First-principles data

When GdCo<sub>3</sub>Ga<sub>2</sub> (P6/mmm, #191) is calculated with r2SCAN (remark: the magnetic order is undecided), the total magnetic moment per atom is 0.7 Bohr magnetons per atom.
When In4SbAs3 (P-43m) is calculated with r2SCAN+rVV10, the total magnetic moment per atom is 0.0 Bohr magnetons per atom.
We ran r2SCAN on LaGeBi (Cmcm, #63) and found that its total magnetic moment per atom is 0.0 Bohr magnetons per atom.
When Sr7Au5 (C2/m) is calculated with r2SCAN, the total magnetic moment per atom is 0.0 Bohr magnetons per atom.
We ran HSE06 on Ba<sub>2</sub>InNbO<sub>6</sub> (Fm-3m, #225) and found that its total magnetic moment per atom is 0.0 Bohr magnetons per atom.
When β-Li2TiO3 (C2/c) is calculated with HSE06, the total magnetic moment per atom is 0.0 Bohr magnetons per atom.
When TiV<sub>4</sub>W (F-43m, #216) is calculated with r2SCAN, the total magnetic moment per atom is 0.0 Bohr magnetons per atom.
We ran r2SCAN on DyEr<sub>3</sub> (P6<sub>3</sub>/mmc, #194) (remark: 4f moments left out) and found that its total magnetic moment per atom is 0.6 Bohr magnetons per atom.
We ran r2SCAN on Mn<sub>2</sub>Co<sub>3</sub>Al (P-3m1, #164) and found that its total magnetic moment per atom is 1.3 Bohr magnetons per atom.
When Zn<sub>2</sub>Ga (I4/mmm, #139) is calculated with r2SCAN+rVV10, the total magnetic moment per atom is 0.0 Bohr magnetons per atom.
When Ca<sub>8</sub>La<sub>8</sub>Co<sub>7</sub>InNb<sub>8</sub>O<sub>48</sub> (P1, #1) is calculated with r2SCAN+U, the total magnetic moment per atom is 0.0 Bohr magnetons per atom.
When Y<sub>3</sub>Pt<sub>7</sub>Si<sub>4</sub> (C2/m, #12) is calculated with r2SCAN, the total magnetic moment per atom is 0.0 Bohr magnetons per atom.
When Cu5V2O10 (P-1) is calculated with r2SCAN+U+rVV10 (remark: the magnetic order is undecided), the total magnetic moment per atom is 0.0 Bohr magnetons per atom.
We ran optB86b-vdW on antiperovskite Mn<sub>3</sub>GaC (Pm-3m, #221) (remark: the magnetic order is undecided) and found that its total magnetic moment per atom is 0.8 Bohr magnetons per atom. In the lab, it shows a saturation moment per atom of 0.6622 μB (powder, in a saturating field, 4.2 K, high-field magnetisation).
When Cr2Rh2N (R-3m) is calculated with r2SCAN+rVV10, the total magnetic moment per atom is 0.0 Bohr magnetons per atom.
When Ba<sub>16</sub>Zr<sub>7</sub>VO<sub>32</sub> (P4/mmm, #123) is calculated with r2SCAN0 (remark: the magnetic order is undecided), the total magnetic moment per atom is 0.0 Bohr magnetons per atom.
When PbGe<sub>3</sub>Se<sub>4</sub> (Pmn2<sub>1</sub>, #31) is calculated with r2SCAN+rVV10, the total magnetic moment per atom is 0.0 Bohr magnetons per atom.
We ran r2SCAN+rVV10 on Cd<sub>2</sub>BeTe<sub>3</sub> (Cmc2<sub>1</sub>, #36) and found that its total magnetic moment per atom is 0.0 Bohr magnetons per atom.
We ran r2SCAN on BeCdSi2As4 (I-4) and found that its total magnetic moment per atom is 0.0 Bohr magnetons per atom.
We ran r2SCAN on HfTeO5 (Cc) and found that its total magnetic moment per atom is 0.0 Bohr magnetons per atom.
When Pb<sub>2</sub>O<sub>3</sub> (P2<sub>1</sub>/c, #14) is calculated with r2SCAN+rVV10, the total magnetic moment per atom is 0.0 Bohr magnetons per atom.
When Ta<sub>4</sub>MoAs<sub>4</sub> (I4/m, #87) is calculated with r2SCAN, the total magnetic moment per atom is 0.0 Bohr magnetons per atom.
We ran r2SCAN on NbMoBN (Cmcm, #63) and found that its total magnetic moment per atom is 0.0 Bohr magnetons per atom.
When Pr<sub>2</sub>HgSi<sub>2</sub> (P4/mbm, #127) is calculated with r2SCAN (remark: 4f moments left out), the total magnetic moment per atom is 0.0 Bohr magnetons per atom.
When ScZr<sub>5</sub>N<sub>4</sub> (C2/m, #12) is calculated with PBEsol, the total magnetic moment per atom is 0.0 Bohr magnetons per atom.
When Zr<sub>2</sub>NiAs<sub>2</sub> (P6<sub>3</sub>/mmc, #194) is calculated with r2SCAN+rVV10, the total magnetic moment per atom is 0.0 Bohr magnetons per atom.
We ran r2SCANh on La<sub>7</sub>Cu<sub>16</sub>FeO<sub>32</sub> (C2, #5) (remark: the magnetic order is undecided) and found that its total magnetic moment per atom is 0.1 Bohr magnetons per atom.
We ran r2SCANh on Ag<sub>16</sub>Cd<sub>8</sub>RhSi<sub>7</sub>O<sub>32</sub> (P1, #1) (remark: the magnetic order is undecided) and found that its total magnetic moment per atom is 0.0 Bohr magnetons per atom.
When TaW4Mo4 (I4/mmm) is calculated with r2SCAN, the total magnetic moment per atom is 0.0 Bohr magnetons per atom.
We ran HSE06 on Ca<sub>2</sub>LaTaO<sub>6</sub> (Pc, #7) and found that its total magnetic moment per atom is 0.0 Bohr magnetons per atom.
When ErCoSn (Pnma, #62) is calculated with r2SCAN (remark: 4f moments left out), the total magnetic moment per atom is 0.0 Bohr magnetons per atom.
When β-TiCu<sub>3</sub> is calculated with r2SCAN, the total magnetic moment per atom is 0.0 Bohr magnetons per atom.